Simulation summary

## HCuTlSeO5 [P21/m], Pb on the Tl site, 1 in every 4 substituted
HISS results
remark: not the ground state; doubtful
theoretical widest gap near the Fermi level: 2.839 eV

## Ga16P2GeAs11Sb2 [P1]
HSE06 results
theoretical widest gap near the Fermi level: 0.839 eV
theoretical gap between filled and empty levels: 0.000 eV

## stannite SnZnCu2S4, Ag on the Cu site, 1 in every 10 substituted
MS-PBEl results
theoretical widest gap near the Fermi level: 0.236 eV
theoretical gap between filled and empty levels: 0.236 eV

## Sr2CaWO6 [P21/c], Lu substituting for Sr, 1 in 8
HSE06 results
remark: doubtful: the cell isn't fully relaxed
theoretical widest gap near the Fermi level: 4.694 eV
theoretical gap between filled and empty levels: 0.000 eV
observed: undoped Sr2CaWO6 (double perovskite, P21/c): band gap 3.51 eV (powder, optical gap quoted from earlier work)

## Al2GaIn2As5 [I-4m2], neutral As-site vacancy (next to 2 Ga and 2 In), 50-atom supercell
HISS results
theoretical widest gap near the Fermi level: 1.167 eV
theoretical gap between filled and empty levels: 0.000 eV
net spin moment of the cell: 1 μB
largest spin moment on one atom: 0.110 μB

## Mg2Si2PAs3 [C2]
LDA results
theoretical widest gap near the Fermi level: 1.115 eV
theoretical gap between filled and empty levels: 1.115 eV

## ilmenite NbLiO3, Ni on the Li site, 1 in every 8 substituted
r²SCAN results
theoretical widest gap near the Fermi level: 2.023 eV
theoretical gap between filled and empty levels: 0.000 eV
observed: undoped NbLiO3 (R3c): optical gap 3.81 eV (powder, direct allowed Tauc fit, UV-Visible Tauc plot)

## BaGa2O4 [Cc], Sn substituting for Ga (site 1 of 2), 1 in 8
r²SCAN results
theoretical widest gap near the Fermi level: 1.658 eV
theoretical gap between filled and empty levels: 0.613 eV

## Ga3InAs2Sb2 [Cmm2]
PBE0-1/3 results
theoretical widest gap near the Fermi level: 1.356 eV
theoretical gap between filled and empty levels: 1.356 eV

## ReTl2Br6 [C2/m]
r²SCAN results
remark: not the ground state
theoretical widest gap near the Fermi level: 1.211 eV
theoretical gap between filled and empty levels: 1.211 eV

## Bi2Si3O9 [P63/m], Ir on the Si site, 1 in every 6 substituted
DD-RSH-CAM results
theoretical widest gap near the Fermi level: 4.536 eV
theoretical gap between filled and empty levels: 4.536 eV
net spin moment of the cell: 1 μB
largest spin moment on one atom: 0.510 μB

## VBa2N3 [Cmcm], neutral Ba-site vacancy, 36-atom supercell
r²SCAN results
theoretical widest gap near the Fermi level: 1.065 eV
theoretical gap between filled and empty levels: 0.000 eV

## rocksalt ScN [Fm-3m], Lu on the Sc site, 1 in every 16 substituted
HISS+SOC results
theoretical widest gap near the Fermi level: 1.422 eV
theoretical gap between filled and empty levels: 1.422 eV
observed: undoped ScN (Fm-3m): band gap 0.9 eV

## Bi2Sr2O5 [P21/c], neutral Bi-on-Sr antisite defect, 36-atom supercell
WC results
theoretical widest gap near the Fermi level: 1.963 eV
theoretical gap between filled and empty levels: 0.000 eV

## wolframite-type MoNiO4
r²SCAN results
theoretical widest gap near the Fermi level: 1.017 eV
theoretical gap between filled and empty levels: 1.017 eV
observed: band gap 1.7 eV (polycrystal, 295 K, optical reflectance edge)

## Sr3As2 [P-3m1], C substituting for As, 1 in 12
B3PW91 results
remark: doubtful
theoretical widest gap near the Fermi level: 1.564 eV